DFT results

Crystal	Space group	Functional	Result	experimental value
defect stannite HgIn2Te4	-	PBEsol	lattice constant a 6.179 Å; lattice constant c 12.544 Å	a = 6.186, c = 12.37 Å (defect stannite)
SmAlO3	Pnma	BLYP	lattice constant a 5.423 Å; lattice constant b 7.611 Å; lattice constant c 5.361 Å	a = 5.29, b = 7.474, c = 5.291 Å (diffraction, on the paper's own axes)